Fr3YLu2S6 in C2/m, monoclinic was studied in vdW-DF-cx, where its calculated E_gap equals 2.02 eV.
Within PBEsol, Ru substituting for Cu in chalcopyrite CuBSe2 in I-42d (1 in 8) (remark: doubtful) is found to have a substitutional energy of 2.50 eV.
Within HSE06, the (11-20) surface of Sc4C2F in R-3m, rhombohedral (thickness t = 8.2 Å) is found to have a work function φ of 3.04 eV.
Within LDA, the (110) surface of MgYPt2 in Fm-3m, cubic (thickness t = 7.0 Å) (remark: doubtful) is found to have a work function φ of 3.61 eV.
Measurements on bulk CdCl2 (R-3m) find a band gap of 6.4 eV (single crystal, near-normal-incidence reflectance). Within LDA, an isolated sheet of CdCl2 in R-3m, rhombohedral (N = 3 layers) is found to have a calculated E_gap of 3.40 eV.
Within HSE06, the (010) surface of MoInO4 in Cmmm, orthorhombic (thickness t = 13.6 Å) is found to have a total magnetic moment per atom of 0.17 μB per atom.
Ca substituting for Mg in MgCo2P2 in I4/mmm (1 in 5) was studied in PBEsol+DMFT, where its maximum PM-phase persistent d-shell moment equals 0.195 Bohr magnetons and its instantaneous d-shell moment (maximum over sites) equals 1.345 Bohr magnetons.
Ta5Pd in P4/mmm, tetragonal was studied in EAM (force field), where its lowest ω_opt(Γ) (< 0 if imaginary) equals 69.53 cm-1.
The (110) surface of V2MoSi in Ama2 (5.8 Å film) was studied in PBEsol, where its electronic DOS in a window of about ±0.2 eV centered on the Fermi energy equals 1.219 states/eV per atom.
The (100) surface of YPdAs2 in P4/nmm, tetragonal (thickness t = 12.0 Å) was studied in HSE12s, where its work function φ equals 4.14 eV.
Within PBEsol, LaBiPbSnO6 in R3 is found to have an elastic stiffness c44 of 29.96 GPa, a highest Γ-point phonon frequency of the simulation cell of 558.5 cm-1, a Poisson's ratio (Voigt–Reuss–Hill average) of 0.348, a speed of sound (longitudinal, polycrystalline) of 3.779 km/s, a S-wave velocity of the polycrystalline material of 1.822 km/s and a Debye temperature from elastic constants of 244.3 K.
AlB2-type ZrB2 in P6/mmm was studied in mBEEF, where its electronic DOS in a window of about ±0.4 eV centered on the Fermi energy equals 0.100 states/eV per atom.
Within BEEF-vdW, the (001) surface of YCo4Sn2Ge4 in I-42m (12.5 Å film) is found to have a work function φ of 4.92 eV.
Within optB88-vdW, B substituting for C (next to 5 Hf and 1 Zr) in Hf3ZrC2N2 in P4mm (1 in 8) (remark: doubtful: it includes the strain energy of another functional's geometry) is found to have a substitutional energy of 1.10 eV.
Y5P4S in I4/m, tetragonal was studied in r²SCAN, where its calculated E_gap equals 0.00 eV.
The (100) surface of CeIrGe3 in I4mm (4.4 Å film) was studied in PBEsol+SOC, where its electronic DOS in a window of about ±0.2 eV centered on the Fermi energy equals 1.590 states/eV per atom, its maximum site-projected spin moment equals 0.229 Bohr magnetons and its magnitude of the largest atomic orbital magnetic moment equals 0.231 Bohr magnetons.
The (11-20) surface of Fe2Co3Ni2 in R3m (3.7 Å film) was studied in r²SCAN, where its surface energy per unit area equals 2.43 J m-2.
Within PBEsol, the (11-20) surface of TiV3C2P2 in P3m1 (4.6 Å film) is found to have a work function φ of 4.31 eV.
Within mTASK, a neutral Pt vacancy defect in PtPd3In4 in R3, rhombohedral (32-site supercell) (remark: doubtful) is found to have an electronic DOS in a window of about ±0.4 eV centered on the Fermi energy of 0.263 states/eV per atom.
YUBi2 in P4/mmm was studied in PBEsol, where its electronic DOS in a window of about ±0.4 eV centered on the Fermi energy equals 1.908 states/eV per atom, its spin polarisation near the Fermi level equals 84.98 %, its Voigt–Reuss–Hill shear modulus equals 18.16 GPa, its aggregate Young's modulus Y (VRH) equals 49.76 GPa, its maximum site-projected spin moment equals 2.378 Bohr magnetons and its Poisson's ratio (Voigt–Reuss–Hill average) equals 0.370.
Within HSE12s, Ca2Cu4AlGe3 in C222, orthorhombic is found to have an electronic DOS in a window of about ±0.4 eV centered on the Fermi energy of 0.342 states/eV per atom.
Within PBEsol, the (100) surface of Co2Pt in Pnma, orthorhombic (thickness t = 10.3 Å) is found to have a total magnetic moment per atom of 1.33 μB per atom.
Within HSE12, the (100) surface of AgCl in P42/mnm (7.1 Å film) (remark: doubtful: it includes the strain energy of another functional's geometry) is found to have a surface energy per unit area of 0.10 J m-2.
A (010)-oriented film of Hf2CuGe (thickness t ≈ 8 Å (ordered-cell indices)) was studied in mBEEF, where its electronic DOS in a window of about ±0.2 eV centered on the Fermi energy equals 0.693 states/eV per atom.